Simulation summary

Q: What does OFR2 give for In6NbSbTe4 (C2/m)?
A: The electronic density of states near the Fermi level (within about 0.4 eV) is 0.473 states/eV per atom.

Task: estimate the rVV10 result for C2BiO3 (C2/m) (-0.8% biaxial strain in the (100) plane).
Answer: strain energy Es 0.749 meV per atom and mean in-plane normal stress in the tension-positive convention -1.063 GPa

Q: What does LDA give for YTaN2O (Pmc21) (remark: doubtful: it includes the strain energy of another functional's geometry)?
A: The formation energy is -2.30 eV atom⁻¹.

Q: What does EAM (force field) give for TaPt5 (Cmmm)?
A: The lowest zone-center optical phonon frequency (negative if imaginary) is 78.54 cm-1.

Task: estimate the LDA (VWN) result for AuCoP (P4/nmm).
Answer: electronic density of states near the Fermi level (within about 0.2 eV) 0.826 states/eV per atom

Q: What does B1WC give for InBPSb (R3m) (-0.5% uniaxial strain along [0001])?
A: The calculated bandgap energy is 1.21 eV.

In the lab, Zr2CS (P63/mmc) shows a resistivity of 176 μΩ cm (211 MAX phase, hexagonal, ceramic, 99.2% dense, 293.15 K, four-probe).
Q: What does PBEsol give for Zr2CS MAX phase (P63/mmc)?
A: The room-temperature resistivity is 13.1 μΩ·cm.

Q: What does r2SCAN give for LaRuBiO6 (P312)?
A: The highest spin moment of any atom is 1.462 Bohr magnetons.